First-principles data

According to HSE06, TaW2Sn in Ama2 has a calculated band gap of 0.0 eV.
According to HSE06, wurtzite beryllium oxide in P63mc has a calculated band gap of 9.6 eV. When it is measured, the band gap is 10.6 eV (wurtzite).
At the HISS level, CaMg3La2Ir4 in C222 shows a calculated band gap of 0.0 eV.
According to PBEsol, FePdSb in P4/nmm (parallel magnetic moments) has a calculated band gap of 0.0 eV.
According to r2SCAN+rVV10, C12H8AgN5Se3 in C2 has a calculated band gap of 0.7 eV.
At the PBEsol level, calcium hexafluorotitanate (CaTiF6) in Fm-3m shows a calculated band gap of 4.8 eV.
At the GW (G0W0 from HSE06) level, FeGe2F6 in P-1 shows a calculated band gap of 4.8 eV.
According to HSE06, NaScW2O8 in P-3m1 has a calculated band gap of 5.8 eV.